Formula; Symmetry; Method; Result; lab value
SmCsGeSe4; P212121; HSEsol; formation energy -1.34 eV/atom; -
inverse spinel NiFe2O4; Imma; B3LYP; volume 10.6 Å^3/atom; -
Ta2Rb3AsS11; Cc; r2SCAN; volume 27.3 Å^3/atom; volume = 25.67 Å³/atom (100 K, diffraction)
EuKSiS4; P21; PBEsol; formation energy -1.32 eV/atom; -
alpha-ThSi2-type LaSi2; -; HSEsol; calculated energy band gap 0.00 eV; band gap = 0 eV (a metal, no gap)
vacancy-ordered double perovskite Cs2SnBr6; Fm-3m; rev-vdW-DF2; formation energy -1.30 eV/atom; -
UB4; P4/mbm; r2SCAN0; formation energy -0.78 eV/atom; formation enthalpy = -245.6 kJ/mol (298 K)
Ga4SnSe7; Pc; HSE06; volume 27.5 Å^3/atom; volume = 26.25 Å³/atom (293 K, diffraction)